First-principles data

[optB88-vdW] kesterite CZGS, point defect Ag_Ge, 1 out of 5: computed widest gap near the Fermi level = 0.209 eV, computed gap between filled and empty levels = 0.000 eV [lab value: undoped Cu2ZnGeS4 (I-4): band gap 2.07 eV (300 K, optical transmission)]
[HSE06 hybrid DFT] Y3Sc2In3N8 in C2/m: computed widest gap near the Fermi level = 2.369 eV, computed gap between filled and empty levels = 2.369 eV
[revPBE0] SnGe2As4 in No. 111: computed widest gap near the Fermi level = 1.260 eV, computed gap between filled and empty levels = 1.260 eV
[SCAN0] ZrGe2N4 in No. 160: computed widest gap near the Fermi level = 2.876 eV, computed gap between filled and empty levels = 2.876 eV